DFT results

Calculations on FO5TiTlW (space group Ima2, No. 46) with r2SCAN yield a volume of 15.4 A^3/atom.

Calculations on CErMo2Si2 (space group P4/mmm, No. 123) with r2SCAN yield a formation energy of -0.46 eV atom⁻¹.

Calculations on Br2FeI4Th (space group C2/m, No. 12) with r2SCAN+U yield a formation energy of -1.17 eV atom⁻¹.

Calculations on ISbSr2 (space group P63/mmc, No. 194) with r2SCAN+rVV10 yield a magnetic moment of 0.00 Bohr magnetons per atom.

Calculations on O7SrTa2Tl2 (space group C2/m, No. 12) with HSE06 yield a theoretical energy band gap of 2.66 eV.

Calculations on CrF5Ti (space group C2/c, No. 15) with r2SCAN yield a ρ of 3.35 g cm⁻³, an energy above the convex hull of competing phases of 36 meV/atom and a cohesive energy of 5.03 eV atom⁻¹.

Calculations on Li2Te2O5 (space group Pccn) with r2SCAN yield a ρ of 4.47 g cm⁻³, an energy above the convex hull of competing phases of -4 meV/atom and a cohesive energy of 3.97 eV atom⁻¹.

When BiOI (P4/nmm) is measured, the volume is 24.34 Å³/atom (295 K, diffraction). With vdW-DF-cx, we obtain for tetragonal bismuth oxyiodide (space group P4/nmm, No. 129) a volume of 24.2 A^3/atom.

Calculations on cobalt metavanadate (space group P21/c, No. 14) with r2SCAN yield a theoretical E_g (direct) of 0.75 eV.

Calculations on SeSiTh (space group I4/mmm, No. 139) with r2SCAN yield a volume of 23.7 A^3/atom.

In experiments on K3ScV2O8 (P-3m1), the volume is 15.36 Å³/atom (293 K, diffraction). Calculations on K3ScV2O8 (space group P-3m1) with r2SCAN yield a volume of 15.2 A^3/atom.

Calculations on ClNZn2 (space group Pna21, No. 33) with r2SCAN yield a formation energy of -0.65 eV atom⁻¹.